DFT results

At the r2SCAN+U level, CsMnNbO4 in #82 shows a highest magnetic moment on any atom of 4.04 μB, a saturation magnetisation μ_0M_s of 0.00 T and a lowest energy among non-FM spin configurations, referenced to FM of -6 meV per magnetic atom. At the LDA level, ZrGeTe in P4/nmm (compare: elements) shows a V_0 (LDA) of 20.60 Å3/atom and an E_form calculated within the LDA of -0.885 eV atom⁻¹. Measurements on it find a volume of 21.42 Å³/atom (diffraction). At the r2SCAN level, LiLa2HO3 in #71 shows a mass per unit volume of 6.38 g cm⁻³, an energy above the lowest-energy combination of other phases of -17 meV atom⁻¹ and a cohesive energy (E_coh) of 5.69 eV atom⁻¹. Measurements on it find a density of 6.4 g/cm³ (orthorhombic, approximate value). At the HSE06 level, barium fluoride (BaF2) in #194 shows a computed E_gap of 8.18 eV. Experiment gives BaF2 (cubic fluorite, Fm-3m) a band gap of 11.0 eV. At the r2SCAN level, rock salt lithium chloride shows an average volume per atom of 16.7 Å3/atom. Experiment gives it a volume of 17.00 Å³/atom (diffraction). According to r2SCAN+U, NiCoF6 in P21/c has an E_form of -1.96 eV atom⁻¹. At the r2SCAN+rVV10 level, PbSnMo2S6 in P2 shows an average volume per atom of 21.3 Å3/atom. According to PBE, FeZrOF5 in #74 has a highest magnetic moment on any atom of 3.31 μB, a saturation magnetisation μ_0M_s of 0.00 T and a lowest energy among non-FM spin configurations, referenced to FM of -529 meV per magnetic atom. At the r2SCAN level, Al2SiO5 in C2/c shows a computed E_gap of 6.89 eV. Measurements on Al2SiO5 (Pnma) find a band gap of 9.1 eV (single crystal, XPS valence edge plus core-level electron energy loss onset). At the r2SCAN+U level, Ba2Co2O5 in #5 shows a mass per unit volume of 5.55 g cm⁻³. At the r2SCAN+U fit to orders level, Mn2O3 in R-3 (transition: Néel) shows a Weiss constant from a fit to ordered spin states of -64 K, a magnon band width W_mag (fit to spin configurations) of 40 meV and a spin-wave speed c from a spin model fitted to the energies of magnetic orderings of 6.3 km/s. Measurements on Mn2O3 (phase not stated) find a Curie-Weiss temperature of -188 K. At the r2SCAN level, KCl2 in #12 shows a mass per unit volume of 1.90 g cm⁻³, an energy above the lowest-energy combination of other phases of 10 meV atom⁻¹ and a cohesive energy (E_coh) of 2.68 eV atom⁻¹.